[r2SCAN] Ba7Au4P (No. 8), (001) surface plane: adsorption energy of whole N2 in r2SCAN = -0.62 eV
[HSE06] TlPt2S3 (No. 164): theoretical least direct gap = 1.35 eV
[the RPA on two polymorphs (on r2SCAN's orbitals)] hafnium(IV) oxide (No. 29): energy above the other structure by the RPA = 18 meV per atom
[rev-vdW-DF2] Bi2TeS2 (No. 160): density = 7.04 g/cm³, energy above competing phases = 12 meV/atom
[r2SCAN+rVV10] Ni7GeC32O32 (No. 146), no spin: formation energy = -0.57 eV/atom
[r2SCAN] RbWCl6 (No. 15) (remark: the magnetic order is undecided): net magnetic moment = 0.12 μB/atom
[r2SCAN] BaMg6O(PO4)4 (No. 166): density = 3.72 g/cm³, energy above competing phases = 110 meV/atom, cohesive energy = 5.45 eV/atom
[r2SCAN] Ir2BeAl (No. 225): bulk modulus = 258 GPa
[r2SCAN] Ti16Sn3RuO40 (No. 1): shear modulus = 102 GPa, Young's modulus = 262 GPa
[r2SCAN+U] cubic perovskite caesium manganese fluoride: largest atomic moment = 4.31 μB, magnetisation = 0.00 T, lead of parallel spins over the best other order = -22 meV per magnetic atom; vs lab value: ordered moment = 4.77 μB (for Mn, 10 K, neutron powder diffraction)
[r2SCAN, averaged at 300 K, over all directions] Ca4ZnO5 (No. 79): mean hole mass = 2.76 mₑ
[a learned potential, on slabs that it relaxed and DFT didn't] HoAuIn (No. 189), face: (0 0 1): mean surface energy of the equilibrium shape, from slabs that a learned potential relaxed and DFT didn't = 1.39 J/m², share of the equilibrium shape on its main form of face, from slabs that a learned potential relaxed and DFT didn't = 55 %, flatness of the equilibrium shape, from slabs that a learned potential relaxed and DFT didn't = 1.139, elongation of the equilibrium shape, from slabs that a learned potential relaxed and DFT didn't = 1, sphericity of the equilibrium shape, from slabs that a learned potential relaxed and DFT didn't = 0.96, share of the equilibrium shape on {001}, from slabs that a learned potential relaxed and DFT didn't = 1 %
[r2SCAN] Si2Se (No. 13): formation energy = -0.14 eV/atom
[r2SCAN+rVV10] Cr2Rh3 (I4/mmm): bulk modulus = 210 GPa
[the study of doping limits (r2SCAN+rVV10, against HSE06's band edges)] Mg3TeSe2 (No. 36): p-type doping limit above the valence-band top = 0.43 eV, n-type doping limit below the conduction-band bottom = -0.37 eV, lower doping limit = -0.37 eV
[r2SCAN] SrRu2Ga2C (No. 123): elongation of the equilibrium shape = 1, flatness of the equilibrium shape = 1.18, share of the equilibrium shape on its main form of face = 31 %, mean surface energy of the equilibrium shape = 1.40 J/m², formation energy of a 5 nm particle = -0.177 eV per atom, sphericity of the equilibrium shape = 0.95